Q: What does r2SCAN meta-GGA give for sulfur substituting for selenium (site 4 of 6) in Zn2Cd3MgSe6 (Cm, #8) (sublattice concentration 1/18)?
A: The theoretical widest gap near the Fermi level is 1.520 eV and the theoretical gap between filled and empty levels is 1.520 eV.

Task: estimate the HSE06 hybrid DFT result for silicon substituting for oxygen (next to 2 Sc and 1 Ta) in wolframite-type TaScO4 (sublattice concentration 1/16).
Answer: theoretical widest gap near the Fermi level 2.102 eV and theoretical gap between filled and empty levels 1.153 eV

Q: What does DD-RSH-CAM give for the neutral hafnium self-interstitial in ordered Hf0.75Ti0.25O2 (P-43m, #215) (supercell of 24 atoms)?
A: The theoretical widest gap near the Fermi level is 3.771 eV and the theoretical gap between filled and empty levels is 1.423 eV.

Task: estimate the HSE06 hybrid DFT result for H substituting for O in BeO (P42/mnm) (1 in 32).
Answer: theoretical widest gap near the Fermi level 5.696 eV, theoretical gap between filled and empty levels 2.531 eV, net spin moment of the cell 1 μB and largest spin moment on one atom 0.153 μB
Measurements on undoped BeO (wurtzite, P63mc) find a band gap of 10.59 eV.

Q: What does HSEsol give for a neutral selenium vacancy (next to 2 Mg, 3 Pb and 1 Sn) in SnPb2MgSe4 (P-1, #2) (supercell of 32 atoms)?
A: The theoretical widest gap near the Fermi level is 0.812 eV and the theoretical gap between filled and empty levels is 0.812 eV.

Task: estimate the HSE06 hybrid DFT result for Au3Na2KAs2 (R-3m, #166).
Answer: theoretical widest gap near the Fermi level 0.704 eV and theoretical gap between filled and empty levels 0.704 eV

Task: estimate the DD-RSH-CAM result for tellurium substituting for niobium in ilmenite-type NbLiO3 (R-3, #148) (sublattice concentration 1/8).
Answer: theoretical widest gap near the Fermi level 3.631 eV, theoretical gap between filled and empty levels 1.928 eV, net spin moment of the cell 1 μB and largest spin moment on one atom 0.148 μB
Experimentally, NbLiO3 (R3c) has an optical gap of 3.9 eV (single crystal, 298 K, approximate, absorption edge near 320 nm, undoped, unreduced).

Q: What does r2SCAN+D3(BJ)-ATM give for Ti2Pd2InSb (Fdd2)?
A: The theoretical widest gap near the Fermi level is 0.548 eV and the theoretical gap between filled and empty levels is 0.548 eV.

Task: estimate the r2SCAN meta-GGA result for Se substituting for O (site 7 of 9) in La4LuScO9 (Cm) (1 in 18).
Answer: theoretical widest gap near the Fermi level 3.197 eV and theoretical gap between filled and empty levels 3.197 eV

Task: estimate the HSE06 hybrid DFT result for a neutral selenium antisite on the sulfur site in Sn2PbS2Se (P2_1, #4) (supercell of 24 atoms).
Answer: theoretical widest gap near the Fermi level 0.373 eV and theoretical gap between filled and empty levels 0.373 eV

Task: estimate the HSE06 hybrid DFT result for Sr substituting for Ba (4-fold site) in palmierite-type Ba3Nb2O8 (R-3m) (1 in 6).
Answer: theoretical widest gap near the Fermi level 6.075 eV and theoretical gap between filled and empty levels 6.075 eV

Q: What does r2SCAN meta-GGA give for Ge substituting for Zn in ilmenite-type ZnSnO3 (R-3) (1 in 8)?
A: The theoretical widest gap near the Fermi level is 1.304 eV and the theoretical gap between filled and empty levels is 1.145 eV.
Experimentally, undoped ZnSnO3 (R-3) has a band gap of 3.7 eV (powder, optical absorption).

Q: What does r2SCANh give for a neutral selenium vacancy (next to 6 Sn) in Sn2SrSe3 (P-3m1, #164) (supercell of 24 atoms)?
A: The theoretical widest gap near the Fermi level is 1.213 eV and the theoretical gap between filled and empty levels is 1.213 eV.

Q: What does evGW@r2SCAN give for tantalum substituting for indium in thortveitite-type In2Si2O7 (sublattice concentration 1/6) (remark: doubtful)?
A: The theoretical widest gap near the Fermi level is 3.359 eV.

Task: estimate the r2SCAN+SOC result for ordered Cd0.875Zn0.125S (Imm2, #44).
Answer: theoretical widest gap near the Fermi level 0.732 eV and theoretical gap between filled and empty levels 0.732 eV

Task: estimate the N12-SX result for cesium substituting for rubidium in CuKRbAs (P2_1/m, #11) (sublattice concentration 1/8).
Answer: theoretical widest gap near the Fermi level 1.718 eV and theoretical gap between filled and empty levels 1.718 eV

Q: What does r2SCAN0 give for ZnTe (F-43m, #216)?
A: The theoretical widest gap near the Fermi level is 3.330 eV and the theoretical gap between filled and empty levels is 3.330 eV.
In the lab, it shows a band gap of 2.25 eV (sphalerite, at Γ).

Q: What does HSE06 hybrid DFT give for Zn8CdMgTe10 (P1, #1)?
A: The theoretical widest gap near the Fermi level is 2.118 eV and the theoretical gap between filled and empty levels is 2.118 eV.

Q: What does RS-DDH give for Sn substituting for Si in MgCu2SiSe4 (I-42m) (1 in 4)?
A: The theoretical widest gap near the Fermi level is 1.465 eV and the theoretical gap between filled and empty levels is 1.465 eV.

Task: estimate the HSE06 hybrid DFT result for neutral interstitial lithium in GaBP2 (Pm, #6) (supercell of 24 atoms).
Answer: theoretical widest gap near the Fermi level 1.172 eV and theoretical gap between filled and empty levels 0.000 eV

Q: What does r2SCAN meta-GGA give for germanium substituting for oxygen in B1 CaO (x_Ge = 3.7%)?
A: The theoretical widest gap near the Fermi level is 1.471 eV and the theoretical gap between filled and empty levels is 0.000 eV.
In the lab, undoped CaO (Fm-3m) shows a band gap of 7.0 eV.

Task: estimate the DFT (PBEsol) result for a neutral gallium vacancy in AlGaInP3 (P2_1, #4) (supercell of 24 atoms).
Answer: theoretical widest gap near the Fermi level 1.121 eV and theoretical gap between filled and empty levels 0.000 eV

Task: estimate the EV93 result for Ge6SSeTe4 (P1, #1).
Answer: theoretical widest gap near the Fermi level 0.424 eV and theoretical gap between filled and empty levels 0.424 eV

Q: What does DD-RSH-CAM give for nickel substituting for aluminum in AlScO3 perovskite (Pnma, #62) (sublattice concentration 1/8)?
A: The theoretical widest gap near the Fermi level is 4.494 eV, the theoretical gap between filled and empty levels is 4.494 eV, the net spin moment of the cell is 1 μB and the largest spin moment on one atom is 1.067 μB.

Q: What does HSE06 hybrid DFT give for a neutral zinc vacancy in ZnCaPH (P6_3mc, #186) (supercell of 32 atoms)?
A: The theoretical widest gap near the Fermi level is 1.550 eV and the theoretical gap between filled and empty levels is 0.000 eV.

Q: What does TASK give for Al6P5As (C222, #21)?
A: The theoretical widest gap near the Fermi level is 2.357 eV and the theoretical gap between filled and empty levels is 2.357 eV.

Task: estimate the r2SCAN+rVV10 result for magnesium substituting for aluminum in AlYGeO5 (Pbam, #55) (sublattice concentration 1/4).
Answer: theoretical widest gap near the Fermi level 4.109 eV and theoretical gap between filled and empty levels 0.450 eV

Task: estimate the HSE06 hybrid DFT result for a neutral Y vacancy in Ca3Y3AgS8 (R-3m) (30-atom cell).
Answer: theoretical widest gap near the Fermi level 0.890 eV, theoretical gap between filled and empty levels 0.890 eV, net spin moment of the cell 1 μB and largest spin moment on one atom 0.258 μB

Task: estimate the B3LYP result for rhodium substituting for calcium in SnCa2O4 (Pbam, #55) (sublattice concentration 1/8) (remark: doubtful).
Answer: theoretical widest gap near the Fermi level 2.925 eV
Measurements on undoped SnCa2O4 (Pbam) find a band gap of 5.05 eV.

Task: estimate the DFT-LDA result for phosphorus substituting for nitrogen (site 3 of 6) in In3Sc2YN6 (Pmm2, #25) (sublattice concentration 1/12).
Answer: theoretical widest gap near the Fermi level 0.279 eV and theoretical gap between filled and empty levels 0.279 eV

Q: What does HSE06 hybrid DFT give for aluminum substituting for indium (site 6 of 6) in GaIn6As7 (Cm, #8) (sublattice concentration 1/18)?
A: The theoretical widest gap near the Fermi level is 0.417 eV and the theoretical gap between filled and empty levels is 0.417 eV.

Q: What does GW (G0W0@HSE06) give for a neutral Se vacancy (site 1 of 3) in Cd2SSe (Pmm2) (32-atom cell)?
A: The theoretical widest gap near the Fermi level is 2.369 eV and the theoretical gap between filled and empty levels is 2.369 eV.